Calculated properties

Measurements on Rb2PtCl6 (Fm-3m) find a volume of 26.82 Å³/atom (diffraction). With GGA-PBEsol, we obtain for vacancy-ordered double perovskite rubidium chloroplatinate a cell volume per atom of 26.9 Å³/atom.
In the lab, LiAlSi (F-43m) shows a volume of 17.38 Å³/atom (diffraction). Calculations on LiAlSi [F-43m] with r²SCAN yield a cell volume per atom of 17.2 Å³/atom.
Experimentally, unstrained CdF2 (Fm-3m) has a volume of 13.03 Å³/atom (diffraction). Calculations on fluorite cadmium difluoride [Fm-3m] (biaxially strained by +0.75% in the (001) plane) with GGA-PBE yield a cell volume per atom of 13.9 Å³/atom.
Calculations on Mo<sub>3</sub>Ag [Cmmm] with r²SCAN yield a cell volume per atom of 16.0 Å³/atom.
When HfPtSi (Pnma) is measured, the volume is 15.91 Å³/atom (diffraction). With PET-OMat-S (machine-learned potential), we obtain for HfPtSi [F-43m] a cell volume per atom of 18.8 Å³/atom.
Experimentally, Pt (Fm-3m) has a volume of 15.09 Å³/atom (diffraction). With GFN1-xTB (tight binding), we obtain for Pt [Fm-3m] a cell volume per atom of 17.3 Å³/atom.
As measured, CsCl (Pm-3m) at ambient pressure has a volume of 35.04 Å³/atom (diffraction). With r²SCAN, we obtain for B2 caesium chloride (pressurized to 1.5 GPa) a cell volume per atom of 33.0 Å³/atom.
As measured, BaMg2Sb2 (P-3m1) at ambient pressure has a volume of 31.92 Å³/atom (diffraction). Calculations on BaMg2Sb2 [P-3m1] (at 4.5 GPa) with PET-OMat-S (machine-learned potential) yield a cell volume per atom of 29.9 Å³/atom.
Calculations on ordered Hf<sub>0.25</sub>Zr<sub>0.75</sub>N [P-6m2] with PET-MAD-S 1.6 (machine-learned potential) yield a cell volume per atom of 11.9 Å³/atom.
Calculations on Sc<sub>3</sub>PbS<sub>4</sub> [Pm-3m] with GGA-PBEsol yield a cell volume per atom of 19.4 Å³/atom.
When CaCO3 (R-3c) is measured, the volume is 12.27 Å³/atom (diffraction). Calculations on calcite CaCO3 [R-3c] with vdW-DF-C09 yield a cell volume per atom of 12.1 Å³/atom.
In the lab, unstrained LiNbO2 (P63/mmc) shows a volume of 9.66 Å³/atom (diffraction). With DFT-LDA, we obtain for LiNbO2 [P63/mmc] (-0.75% biaxial strain in the (0001) plane) a cell volume per atom of 9.0 Å³/atom.
With PET-OMAD-S (machine-learned potential), we obtain for Nb<sub>6</sub>InSn [Pm-3] a cell volume per atom of 18.2 Å³/atom.
Experimentally, ZrC (Fm-3m) has a volume of 12.98 Å³/atom (298 K, diffraction). Calculations on rock-salt zirconium(IV) carbide with rev-vdW-DF2 yield a cell volume per atom of 12.9 Å³/atom.
Calculations on TiCu<sub>2</sub>Pt [Fm-3m] with GGA-PBEsol yield a cell volume per atom of 13.2 Å³/atom.
With GGA-PBEsol, we obtain for Na<sub>4</sub>HF<sub>3</sub> [Pm-3m] a cell volume per atom of 12.6 Å³/atom.
Experimentally, ZnO (P63mc) at ambient pressure has a volume of 11.80 Å³/atom (diffraction). With PET-OMat-S (machine-learned potential), we obtain for zinc monoxide (pressurized to 8 GPa) a cell volume per atom of 11.7 Å³/atom.
With PET-OMAD-S (machine-learned potential), we obtain for Hf<sub>2</sub>VB<sub>6</sub> [R-3m] a cell volume per atom of 9.1 Å³/atom.
Calculations on Ag<sub>2</sub>CuRu [P3m1] with GGA-PBEsol yield a cell volume per atom of 14.5 Å³/atom.
With PET-OMAD-S (machine-learned potential), we obtain for ZrTaCu<sub>2</sub> [P-6m2] a cell volume per atom of 15.8 Å³/atom.
With r²SCAN, we obtain for B2 MgSc a cell volume per atom of 23.3 Å³/atom.
With PBE+D3(BJ), we obtain for AlBAs2 [R3m] a cell volume per atom of 18.2 Å³/atom.
With r²SCAN, we obtain for γ-molybdenum monocarbide a cell volume per atom of 10.3 Å³/atom.
In the lab, NbC (Fm-3m) shows a volume of 11.16 Å³/atom (diffraction). Calculations on NbC [P63/mmc] with GGA-PBEsol yield a cell volume per atom of 11.0 Å³/atom.